Computed values

LiAg3(100) surface [I4/mmm], 5.9 Å film by DFT (LDA) → ⟨dNN⟩ 2.731 Å, film thickness t from the outermost nuclear positions 4.067 Å, minimum interatomic distance 2.686 Å
3R-tungsten(IV) sulfide by PET-OMAD-S+D3(BJ) (machine-learned potential) → heat of formation -1.03 eV per atom; vs measured: WS2 (P63/mmc): formation enthalpy -62 kcal/mol, or -0.896 eV/atom (298 K)
FeAl [Pm-3m], (110) surface, 4.0 Å film by DFT (LDA) → net magnetization 0.92 Bohr magnetons per atom
InGa3S4 [P3m1], silicon incorporated on the gallium sublattice (site 1 of 3), 1 in 12 by PBE+D3(BJ) → ΔE_sub 1.65 eV
hafnium(IV) sulfide, neutral sulfur vacancy defect in a sheet, 36-atom cell by DFT-HSE06 → ionisation energy 4.92 eV
B20 cobalt monosilicide(001) surface, 4.4 Å film by DFT-PBEsol → ⟨dNN⟩ 2.271 Å, film thickness t from the outermost nuclear positions 2.833 Å, minimum interatomic distance 2.257 Å
Zn2InAl3O8 [Cm], neutral oxygen vacancy defect (site 2 of 8), 28-atom cell by r2SCANh → calculated widest band gap in the vicinity of the Fermi level 2.000 eV, calculated energy gap between occupied and unoccupied states 2.000 eV
zinc-blende SnC [F-43m], (110) surface, 5.4 Å film, hydrogen-capped by DFT-PBE → EA 2.34 eV
aluminium arsenide, (110) surface slab, about 12 Å thick, with Sb for the outermost As by PBE0@PBE → calculated Eg 1.71 eV
CoNiAl(11-20) surface [P3m1], 6.5 Å film by DFT-PBEsol → specific surface energy 2.01 J m-2
hafnium(IV) silicate(010) surface [Cmmm], 6.5 Å film by HSE06@PBE → calculated Eg^dir 3.997 eV
TaW(010) surface [Cmmm], 9.3 Å film by DFT-PBE → DOS near EF (about ±0.2 eV) 0.821 states/eV per atom
molybdenum mononitride [P63/mmc] by DFT-PBE → DOS near EF (about ±0.4 eV) 0.394 states/eV per atom
β-Sn [I41/amd], (100) surface, 17.5 Å film by optB86b-vdW (remark: doubtful: it includes the strain energy of another functional's geometry) → specific surface energy 0.61 J m-2; vs measured: Sn (I41/amd): mean surface energy 0.673 J/m² (at melting point, in vacuum, zero creep)
palladium diphosphide(001) surface [C2/c], 12.4 Å film by DFT-PBEsol → work function Φ 5.05 eV
In2Al2P3Bi [Pm], neutral Bi-on-In antisite (next to 1 Bi and 3 P), 32-atom cell by DFT-r2SCAN → average outward relaxation of the first-neighbor shell around the defect 0.191 Å, displacement d_max of the most displaced host atom 0.251 Å
CuAl2-type Zr2Ni, neutral zirconium antisite on the nickel site, 24-atom cell, Ni-rich by DFT-PBE → formation enthalpy 2.74 eV
chalcopyrite CGSe by DFT-PBEsol → average volume per atom 21.7 Å3/atom; vs measured: volume 21.76 Å³/atom (293 K, diffraction)
Ti3PtSi4 [Pm] by DFT-PBEsol → cell length a 4.922 Å, unit-cell parameter b 3.716 Å, cell parameter along the c axis 6.332 Å
IrCoGeSi [P21], (100) surface, 4.6 Å film by revPBE (remark: doubtful: the gap is so narrow that the bands may be crossed or inverted) → calculated Eg 0.04 eV
InGaSe2 [R3m], free-standing 2D crystal, 2 layers by revTPSS (remark: doubtful) → EA 4.27 eV
ZrSSe [P3m1], free-standing 2D crystal, 5 layers by HSE06@PBE (remark: doubtful: the k-mesh, or the interpolation on it, may be too coarse) → EA 4.79 eV
corundum-type dirhodium trioxide(0001) surface, 9.3 Å film by DFT-r2SCAN → calculated Eg^dir 0.691 eV; vs measured: bulk Rh2O3 (III, Pbca): band gap 1.2 eV
V6GaSi [Pm-3], germanium incorporated on the silicon sublattice, 1 in 4 by DFT-PBE → maximum spin magnetic moment on a single atom 0.173 μB